Calculated properties

Compound & Symmetry & Case & measured & Theory & Remark & Result \\
\hline
BiScO3 & R-3 & - & BiScO3 (C2): volume 13.73 Å³/atom (diffraction) & r2SCAN & - & volume 13.8 Å³/atom \\
CsLiGa$_{2}$S$_{2}$Cl$_{4}$(1 0 0) & C2/c, no. 15 & - & - & r2SCAN & - & surface energy 0.15 J/m2 \\
calcium tungsten oxide CaWO$_{4}$ & I4$_{1}$/amd, no. 141 & (1 0 0) surface plane & - & r2SCAN & - & surface energy 0.42 J/m2 \\
Ba5Au(PO4)3 & P63/m & temperature: 300, mass of: Au, mass: 20.0 & - & Boltzmann equation in the hybrid HSE06, with Au's mass set to 20 & - & mean lattice thermal conductivity at 300 K by the Boltzmann equation in HSE06, with one element's mass changed 0.79 W/(m K); lattice thermal conductivity in its best direction at 300 K by the Boltzmann equation in HSE06, with one element's mass changed 0.88 W/(m K); lattice thermal conductivity in its worst direction at 300 K by the Boltzmann equation in HSE06, with one element's mass changed 0.75 W/(m K); ratio of the best direction's lattice thermal conductivity to the worst's at 300 K by the Boltzmann equation in HSE06, with one element's mass changed 1.16; mean lattice thermal conductivity with one isotope of each element at 300 K by the Boltzmann equation in HSE06, with one element's mass changed 0.80 W/(m K); mean width of the phonons, as a share of their frequency, at 300 K by the Boltzmann equation in HSE06, with one element's mass changed 7.28 % \\
Mg$_{3}$Al$_{4}$C$_{4}$S & R-3m, no. 166 & - & - & r2SCAN & - & shear modulus 87 GPa; Young's modulus 213 GPa \\
potassium gallium oxide KGaO$_{2}$ & Ima2, no. 46 & - & KGaO2 (Pbca): density 3.78 g/cm³ & r²SCAN+rVV10 & - & density 3.85 g/cm³; cohesive energy 4.45 eV/atom \\
cadmium gallium tin arsenide CdGa$_{2}$SnAs$_{4}$ & I-4, no. 82 & - & - & r²SCAN+rVV10 & - & density 5.56 g/cm³; energy above competing phases 18 meV/atom; cohesive energy 3.18 eV/atom \\
intermetallic Mg$_{4}$RhCu & P4/nbm, no. 125 & spin-orbit: if heavy & - & r2SCAN & - & phonon-limited resistivity at 300 K along the best direction in r2SCAN, with any correction for spin-orbit coupling 11.94 μΩ cm; ratio of the highest to the lowest resistivity by direction in r2SCAN, with any correction for spin-orbit coupling 1.87; phonon-limited resistivity at 77 K by Ziman's formula in r2SCAN, with any correction for spin-orbit coupling 2.16 μΩ cm; rise of the phonon-limited resistivity with temperature at 300 K in r2SCAN, with any correction for spin-orbit coupling 0.367 % per K; Drude lifetime of the electrons at 300 K in r2SCAN, with any correction for spin-orbit coupling 26.5 fs; plasma energy in r2SCAN, with any correction for spin-orbit coupling 3.62 eV \\
Cs2MgSnTe4 & C2/c & - & - & HSE06 & - & theoretical band gap 1.42 eV \\
intermetallic AgGa$_{3}$(10-11) & R-3m, no. 166 & - & - & r2SCAN & - & work function 4.23 eV \\
Cu2Pd2O3 & I41/amd & temperature: 900, bands: hse06, carriers: electrons, doping: 19 & - & strained cells' stresses (r²SCAN+U) & - & longitudinal modulus, as AMSET was given it 176 GPa \\
CrB-type YCo & - & double counting: fixed, bands: r2scan, kelvin: 600 & - & r²SCAN+DMFT at 600 K with a fixed double counting & with mostly assumed scattering & paramagnet's electronic thermal conductivity at 600 K by DMFT 14.9 W/(m K) \\